Calculated properties

CaHg2TiCl6 (space group Fm-3m) / r2SCAN+rVV10 / volume per atom: 26.1 Å³ per atom
SrPt2Cd4 (space group P42/mnm) / r²SCAN / volume per atom: 21.9 Å³ per atom; vs experiment: volume 21.71 Å³/atom (293 K, diffraction)
WGaAl4 (space group P6322) / r²SCAN / volume per atom: 15.2 Å³ per atom
SrCd2 (space group P63/mmc) / r²SCAN / volume per atom: 27.4 Å³ per atom; vs experiment: SrCd2 (Imma): volume 28.46 Å³/atom (diffraction)
LaSnTaO6 (space group P321) / GGA-PBEsol / volume per atom: 13.5 Å³ per atom
LaOBr3 (space group Cmc21) / r2SCAN+rVV10 / volume per atom: 29.5 Å³ per atom
CaI2 (space group Pbca) / r²SCAN / volume per atom: 42.6 Å³ per atom
tetragonal LiBO2 / HSE / volume per atom: 7.1 Å³ per atom; vs experiment: LiBO2 (P21/c): volume 9.26 Å³/atom (diffraction)
PtCu3 (space group Pm-3m) / r²SCAN / volume per atom: 12.6 Å³ per atom
Ba2TiO4 (space group I4/mmm) / HSE / volume per atom: 15.2 Å³ per atom; vs experiment: Ba2TiO4 (P21/c): volume 17.61 Å³/atom (diffraction)
Zr2Nb3 (space group I4/mmm) / GGA-PBE / volume per atom: 20.0 Å³ per atom
LaHfP2 (space group R-3m) / r²SCAN / volume per atom: 22.1 Å³ per atom
BaMgSbH (space group P3m1) / r²SCAN / volume per atom: 25.8 Å³ per atom
AuSnSb (space group P63/mmc) / GGA-PBEsol / volume per atom: 24.9 Å³ per atom
ZnCrO4 (space group Cmcm) / r²SCAN / volume per atom: 11.9 Å³ per atom
BiPoBr (space group R-3m) / rev-vdW-DF2 / volume per atom: 36.5 Å³ per atom
CuTe2Br (space group P21/c) / r2SCAN+rVV10 / volume per atom: 28.8 Å³ per atom; vs experiment: volume 28.44 Å³/atom (diffraction)
MnOsAs (space group P-62m) / r²SCAN / volume per atom: 15.0 Å³ per atom
ordered Cs0.5Rb0.5PdTe2 (space group C2221) / r²SCAN / volume per atom: 37.3 Å³ per atom
YCdSn3P5 (space group R3m) / r²SCAN / volume per atom: 21.5 Å³ per atom
Zn3Se2Br2 (space group Pmc21) / HSE06+D3 / volume per atom: 25.0 Å³ per atom
BiGa4AsTe4 (space group P3m1) / r2SCAN+D4 / volume per atom: 30.9 Å³ per atom
BaHg2 (space group P6/mmm) / r²SCAN / volume per atom: 32.2 Å³ per atom
NdSBr (space group P21/c) / r2SCAN+D4 / volume per atom: 28.3 Å³ per atom; vs experiment: volume 27.81 Å³/atom (diffraction)
EuNbN2 (space group R-3m) / r²SCAN / volume per atom: 12.8 Å³ per atom
rock-salt LaAs / r2SCAN+rVV10 / volume per atom: 29.4 Å³ per atom; vs experiment: volume 29.09 Å³/atom (diffraction)
ordered Na0.25Li0.75NO3 (space group R32) / r²SCAN / volume per atom: 10.3 Å³ per atom
In3SiTe2 (space group P-3m1) / r²SCAN / volume per atom: 27.1 Å³ per atom
WOsB4 (space group P-6m2) / r²SCAN / volume per atom: 9.2 Å³ per atom
NaInS2 (space group Pmc21) / r²SCAN / volume per atom: 26.9 Å³ per atom; vs experiment: NaInS2 (R-3m): volume 20.76 Å³/atom (diffraction)
CaPt2Be2 (space group I4/mmm) / r²SCAN / volume per atom: 15.7 Å³ per atom
Y2Zr3O9 (space group P1) / r²SCAN / volume per atom: 12.6 Å³ per atom